DFT results

[HSE06@PBE] Bi2Sb2SeS3Te2, two-dimensional (2D) nanosheet (remark: doubtful): ionization energy = 6.07 eV
[HSE06] BaAl2Te4 (I422), (100) surface, 12.7 Å film: ionization energy = 5.90 eV
[HSE06] In2AlAs2Sb (Imm2), (010)-oriented surface, 8.6 Å thick layer: ionization energy = 5.06 eV
[LAK] AgCuS (Cmcm), (010)-oriented surface, 3.4 Å thick layer: ionization energy = 5.35 eV
[PBE] MgSiO3 (C2/m), (100)-oriented surface, 5.2 Å thick layer: ionization energy = 6.36 eV
[HSE06@PBE] HfZrO4 (P21/m), (010)-oriented surface, 3.6 Å thick layer: ionization energy = 7.39 eV
[PBEsol+D3(BJ)] Ga2PAs (C2/m), (100)-oriented surface, 13.1 Å thick layer: ionization energy = 4.60 eV
[r²SCAN] sphalerite ZnTe, (110)-oriented surface, 19.7 Å thick layer: ionization energy = 5.43 eV; vs experiment: ionisation energy = 5.76 eV ((110) face)
[PBE] AlBAs2 (R3m), (11-20)-oriented surface, 9.3 Å thick layer: ionization energy = 4.92 eV
[r2SCAN+rVV10] α-SnSe, two-dimensional (2D) nanosheet, 2-layer: ionization energy = 4.55 eV; vs experiment: SnSe (orthorhombic (GeS-type, Pnma)): ionisation energy = 4.92 eV ((100) face, XPS secondary cut-off)
[r²SCAN] BaGeO3 (P212121), (001)-oriented surface, 19.3 Å thick layer: ionization energy = 5.43 eV
[HSE06@PBE] epsilon-MoO3, two-dimensional (2D) nanosheet, 2-layer: ionization energy = 9.57 eV; vs experiment: MoO3 (Pnma): ionisation energy = 9.5 eV